Simulation summary

Within r2SCAN meta-GGA, Fe₈Sr₁₁BaO₂₄ (C2/m) is found to have a bulk modulus B of 118 GPa.

Within r2SCAN meta-GGA, Ru₃Pb₃O₁₀ (Imm2) is found to have a theoretical density of 8.75 g/cc, a signed distance to the hull of all other phases (positive above) of -4 meV atom⁻¹, a cohesive energy Ec of 4.73 eV atom⁻¹ and an electronic density of states at the Fermi level N(EF) of 0.26 per eV per atom.

CoLaGe (P4/nmm) (spin polarisation off) was studied in r2SCAN meta-GGA, where its volume per atom equals 20.6 Å^3/atom. In the lab, CoLaGe (P4/nmm) shows a volume of 20.60 Å³/atom (diffraction).

Within HSE06 hybrid DFT, SrCa3Se4 (R-3m) is found to have a calculated bandgap energy of 2.92 eV.

Within r²SCAN+rVV10, BiSn₈In₁₅Zn₇MnSb₃₂ (P1) is found to have a ΔHf of -0.11 eV atom⁻¹.

a (211)-oriented Sc₂Mn₂O₇ surface (Fd3̄m) was studied in r2SCAN meta-GGA, where its specific surface energy equals 1.98 J/m2.

AlInCl₄ (P2₁2₁2₁) was studied in r2SCAN meta-GGA, where its theoretical density equals 2.54 g/cc, its signed distance to the hull of all other phases (positive above) equals -40 meV atom⁻¹ and its cohesive energy Ec equals 3.43 eV atom⁻¹.

Ti₄CuS₈ (F4̄3m) was studied in r2SCAN meta-GGA, where its theoretical density equals 3.48 g/cc, its signed distance to the hull of all other phases (positive above) equals -3 meV atom⁻¹, its cohesive energy Ec equals 4.99 eV atom⁻¹ and its electronic density of states at the Fermi level N(EF) equals 0.44 per eV per atom.

Within r2SCAN meta-GGA, the (010) surface of PdAl3 (Cmcm) is found to have a work function Φ of 4.51 eV.

Within r2SCAN meta-GGA, BeMn₂Si₃ (I4₁md) is found to have a modulus of rigidity (G) of 190 GPa and an E of 443 GPa.

Within HSE06 hybrid DFT, VMg₃Cu₈GdSi₃Te₄Se₁₂ (Pm) is found to have a calculated minimum direct band gap of 1.11 eV.

Within a search for hops corrected in HSE06 (with a learned potential, which alone relaxed some or all structures), La₂SrO₄ (Pnma) (ion: Cu, by: interstitial, directions: 1) (remark: here with no correction for the supercell's size) is found to have a HSE06-calculated migration energy Em of Cu_i along the easiest route of 0.96 eV.